Calculated properties

GaCsSe3 in P2_1/c by r²SCAN+rVV10 -> volume 31.7 Å³ per atom [experiment: volume 32.34 Å³/atom (diffraction)]
Mn2SbAs in P-6m2 by r2SCAN -> density 6.49 g/cm³, energy above competing phases 38 meV/atom, cohesive energy 3.27 eV/atom, states at Fermi level 0.42 per eV per atom
NiLi3OF3 in P4/mmm by HSE06 -> computed least direct gap 4.69 eV, density 3.73 g/cm³
Sr3SbBr3 in R-3c by HSEsol -> volume 33.4 Å³ per atom
SnRu2Fe2Ti2Sb in R-3m, double counting: fixed, kelvin: 600 by PBEsol+DMFT at 600 K with a fixed double counting, paramagnetic -> paramagnet's gap by DMFT 0.0 eV, mass enhancement by DMFT 2.2, electronic heat capacity coefficient γ by DMFT, per formula unit 61.4 mJ/(mol K²), paramagnet's largest lasting local moment along one axis by DMFT 0.8 μB, largest instantaneous local moment along one axis by DMFT 1.81 μB
AcNbO4 in Cmc21 by r2SCAN -> energy of formation -3.41 eV per atom
MnCoF4 in Cmmm, transition: Curie by r²SCAN+U fit to orders, mean field -> mean-field Curie temperature by the fit to orders 87 K
HfZrS4 in Imma by r²SCAN+rVV10 -> energy of formation -1.79 eV per atom
BeRb3Cl5 in Fm-3m by r²SCAN+rVV10 -> density 2.47 g/cm³, energy above competing phases 80 meV/atom, cohesive energy 3.53 eV/atom
Cs3CdTl5 in Cmcm by r²SCAN+rVV10 -> volume 40.4 Å³ per atom
MnCs2Cl5 in P4/mmm, double counting: following, kelvin: 600 by PBEsol+DMFT at 600 K, paramagnetic -> gap of the paramagnet by DMFT 0.4 eV, paramagnet's largest lasting local moment along one axis by DMFT 4.1 μB, largest instantaneous local moment along one axis by DMFT 4.16 μB
PdTeS in P3m1 by r²SCAN+rVV10 -> computed band gap 0.00 eV
AuRbTe in P6_3/mmc by r²SCAN+rVV10 -> density 6.92 g/cm³, energy above competing phases -49 meV/atom, cohesive energy 3.12 eV/atom, states at Fermi level 0.02 per eV per atom
RhSbSe in Pca2_1 by HSE06 -> computed least direct gap 1.46 eV
VCrO3 in P2/c, face: (1 0 0) by r²SCAN+U, with faces that a learned potential relaxed and DFT didn't -> formation energy of a 5 nm particle, from slabs that a learned potential relaxed and DFT didn't -2.292 eV per atom
AgNiO2 (silver nickelate) in C2/m by r²SCAN+U -> volume 11.5 Å³ per atom [experiment: AgNiO2 (R-3m): volume 11.45 Å³/atom (diffraction)]
BeRu4Ta2As in P4/mmm by r2SCAN -> largest atomic moment 0.15 μB, magnetisation 0.06 T, size of the spin polarisation at Fermi level 28 %, lead of parallel spins over the best other order 0.0 meV per magnetic atom
BiRhPm in Pnma by r2SCAN (remark: 4f levels left out) -> computed band gap 0.00 eV
AuLaS2 in P2_1/c by r2SCAN -> density 7.17 g/cm³, energy above competing phases 7 meV/atom, cohesive energy 4.92 eV/atom
Al2YbO4Cl in P4/mmm by r2SCAN -> energy of formation -2.69 eV per atom
CuRb2P3S9 in P1 by HSEsol -> energy of formation -0.64 eV per atom
YO2H2F in P-1 by DD-r²SCANH with spin-orbit coupling -> computed band gap 9.08 eV
MnCl2 in I-42d by PBE+U -> net moment 0.00 μB per atom
IrNiRa2O6 in Fm-3m by r2SCAN -> density 9.77 g/cm³, energy above competing phases 25 meV/atom, cohesive energy 4.99 eV/atom